First-principles data

## CdMoTi2 [P4/mmm], constrained to the MgTi2Mo lattice
vdW-DF3-opt2 results
density of electronic states g(E) within roughly 0.2 eV on either side of the Fermi level: 0.973 states/eV per atom
Fermi-surface average of v_F: 2.949 10⁵ m/s

## AuCu2In [I-4m2]
r²SCAN results
basal-plane ρλ: 8.812 10⁻¹⁶ Ω m²
ρλ along the c-axis: 8.899 10⁻¹⁶ Ω m²

## PdPt2Sb2 [R-3m]
HSE results
remark: without LO-TO splitting
top zone-centre optical mode: 185 cm^-1

## C4F12P2 [P-1], at 0.5 GPa
DD-PBE0 results
calculated E_g^dir: 7.551 eV

## AgIn2SbTe2 [I-4m2]
r²SCAN results
unit-cell parameter a: 4.601 Å
lattice parameter c: 19.57 Å
crystallographic density D_x: 5.728 g/cc
avg. NN distance r_NN: 2.807 Å

## Ga4InMgS8 [F-43m], uniaxial [111] strain of -3%, laterally clamped
GGA-PBEsol results
calculated E_gap: 0.00 eV

## In3NAs2 [P3m1]
PET-OMat-S (machine-learned potential) results
lowest q = 0 optical phonon frequency ν_opt (minus sign if imaginary): 27.14 cm^-1

## AgCuTa [P4/nmm]
GGA-PBEsol results
crystallographic density D_x: 12.74 g/cc
avg. NN distance r_NN: 2.709 Å
unit-cell parameter a: 2.779 Å
lattice parameter c: 11.90 Å
avg. NN distance at the Cu site (12 neighbors): 2.737 Å

## HPbSeCl [C2/m]
r2SCAN+rVV10 results
average distance between Cl and its 3 nearest neighbours: 2.873 Å

## HfV4 [C2/m]
GGA-PBEsol results
crystallographic density D_x: 8.683 g/cc
avg. NN distance r_NN: 2.476 Å
unit-cell parameter a: 12.54 Å
lattice constant b: 4.250 Å
lattice parameter c: 2.756 Å
conventional-cell β: 95.44 degrees

## N3NbSiZr [P3m1]
HSE12s results
atomic volume: 9.8 Å³/atom

## PtTe [P6_3/mmc]
HISS results
calculated E_gap: 0.00 eV
measured: PtTe (R-3m): band gap = 0 eV (a metal, no gap)

## Al5N2As2Sb [R3m]
r²SCAN results
lowest q = 0 optical phonon frequency ν_opt (minus sign if imaginary): 43.70 cm^-1

## S2Sn [Pbcn]
vdW-DF results
remark: without LO-TO splitting
top zone-centre optical mode: 292 cm^-1
measured: S2Sn (P-3m1): highest zone-centre phonon = 339 cm⁻¹ (single crystal, room-temperature far-infrared reflectivity)

## LiMgHgAs [F-43m]
GGA-PBEsol results
lowest q = 0 optical phonon frequency ν_opt (minus sign if imaginary): 72.56 cm^-1

## S [Cmme], under an applied pressure of 0.5 GPa
PET-OMat-S+D3(BJ) (machine-learned potential) results
remark: doubtful: it relaxed to a cell whose proportions differ from the given one's by over 8%
lowest q = 0 optical phonon frequency ν_opt (minus sign if imaginary): 55.98 cm^-1

## Ni2CuAl3 [P-3m1]
GGA-PBEsol results
remark: without LO-TO splitting
top zone-centre optical mode: 339 cm^-1

## AgGa2SbSe2 [I-4m2]
HSE results
remark: doubtful
calculated E_g^dir: 0.266 eV

## HfO8Sn3 [P-4m2], under uniaxial strain of -1% in the [001] direction
optB88-vdW results
atomic volume: 14.2 Å³/atom

## Mg2PbSnTe4 [P2/m]
HSE results
atomic volume: 29.9 Å³/atom

## Mo2P3 [P-6m2]
GW (G0W0@PBEsol) results
density of electronic states g(E) within roughly 0.2 eV on either side of the Fermi level: 0.219 states/eV per atom

## IrPt3Rh4 [R-3m], under an applied pressure of 4.5 GPa
optB88-vdW results
atomic volume: 14.6 Å³/atom

## SbTe5 [P2/m], +3% biaxial strain in the (001) plane
PET-OMAD-S (machine-learned potential) results
lowest q = 0 optical phonon frequency ν_opt (minus sign if imaginary): 11.56 cm^-1

## BiCa2LaO6 [R-3]
AM05 results
lowest q = 0 optical phonon frequency ν_opt (minus sign if imaginary): 123.6 cm^-1

## CuPt2Ta [I4/mmm]
GGA-PBEsol results
room-temperature resistivity: 25.3 micro-ohm cm

## PdV5 [Cmmm]
HSE results
remark: without LO-TO splitting
top zone-centre optical mode: 304 cm^-1

## AgVGe [P4/nmm]
SevenNet-l3i5 (machine-learned potential) results
VRH shear modulus G: 19.80 GPa
isotropic Young's modulus in the Voigt–Reuss–Hill (VRH) scheme: 56.12 GPa
single-crystal elastic constant C11: 123.5 GPa
single-crystal elastic constant C12: 112.5 GPa
single-crystal elastic constant C13: 85.27 GPa
single-crystal elastic constant C33: 219.2 GPa

## BaTa2O6 [P-31m]
TASK results
remark: doubtful
electron band mass: 6.04 mₑ

## Ba2ZnSn [Fm-3m]
r²SCAN results
atomic volume: 36.7 Å³/atom

## Ag6N2O6SSe [R3]
GGA-PBEsol results
remark: doubtful
ε_∞ (isotropic average): 5.653
direction-averaged n(0): 2.377

## CaInMg [P4/nmm]
PET-OMAD-S (machine-learned potential) results
VRH shear modulus G: 12.30 GPa
isotropic Young's modulus in the Voigt–Reuss–Hill (VRH) scheme: 33.01 GPa
single-crystal elastic constant C11: 39.18 GPa
single-crystal elastic constant C12: 35.40 GPa
single-crystal elastic constant C13: 28.70 GPa
single-crystal elastic constant C33: 49.03 GPa

## AsF4Tl [C2]
r²SCAN results
remark: without LO-TO splitting
top zone-centre optical mode: 622 cm^-1